Simulation summary

compound; space group; case; experimental value; functional; remark; volume [Å³ per atom]
Ni5CuGe2; No. 166; -; -; PBEsol; -; 11.1
CoNi12Cu3; No. 123; -; -; HSE06; -; 11.1
UPd4Al; No. 216; -; -; MACE-MPA-0 (machine-learned potential); -; 17.7
GaAlBAs2P; No. 4; -; -; HSE06; -; 18.7
W2C; P-31m; -; -; PBEsol; -; 12.4
VCu8; I4/mmm; +1.5% uniaxial strain along [001]; -; SevenNet-0 (machine-learned potential); not the ground state; 12.0
CsRbTeSe; P3m1; -; -; vdW-DF-cx; -; 43.9
thallium lead iodide; No. 63; biaxial ε_∥ = +1.2%, (001) plane; unstrained TlPbI3 (Cmcm): volume = 40.81 Å³/atom (diffraction); r2SCAN; -; 42.9
Ta5Mn; Cmmm; -; -; r2SCAN; -; 16.8
double perovskite Ba2ScTaO6; Fm-3m; -; -; r2SCAN; -; 14.0
HfSn3S6Se2; No. 156; -; -; rev-vdW-DF2; -; 23.7
ZrRuCoIn; F-43m; -; -; HISS; -; 15.7
Zr2TiRh3; Immm; -; -; r2SCAN; -; 17.0
InP3N4; No. 8; -; -; r2SCAN-L; -; 14.8
SbScSeTe2; R3m; -; -; LDA; -; 27.4
Zn2HgSe3; P1; -; -; r2SCAN; -; 22.5
CaCo2Ga2; No. 139; -; -; MS0; -; 16.2
K2CdGeSe4; I-4; -; -; LDA; -; 28.2
Au2Co2TeO6; No. 12; biaxial ε_∥ = +3%, (010) plane; -; r2SCAN; -; 14.4
iron tetrafluoride; No. 121; -; -; r2SCAN+D3(BJ); doubtful: two programs disagree under rVV10; 12.8
CdHgZn2S4; No. 1; -; -; r2SCAN; -; 22.5
AuS; P21/c; -; -; vdW-DF3-opt2; -; 20.4
Be2STe; I-42d; -; -; HSE06; -; 18.0
MgCu2SnTe4; No. 121; -; -; PET-OMat-S+D3(BJ) (machine-learned potential); -; 29.3
Hf2Zr2C3O; No. 166; under 15 GPa pressure; -; TM; -; 11.7
Mo2Co3Al; No. 65; under 2 GPa pressure; -; SevenNet-l3i5 (machine-learned potential); -; 12.6
rock-salt indium monotelluride; -; under 1.5 GPa pressure; InTe (Fm-3m) at ambient pressure: volume = 29.22 Å³/atom (diffraction); PET-MAD-S 1.6 (machine-learned potential); -; 29.2
Pt2NiAl3; No. 122; -; -; SevenNet-l3i5 (machine-learned potential); -; 17.2
CaInF6; No. 225; -; -; PBEsol; -; 19.9
boron monoselenide; No. 194; -; -; LDA; -; 12.6
Ta5Sb; No. 10; -; -; PBEsol; -; 18.1
Cd3Hg2S3Te2; No. 119; -; -; vdW-DF3-opt1; -; 29.0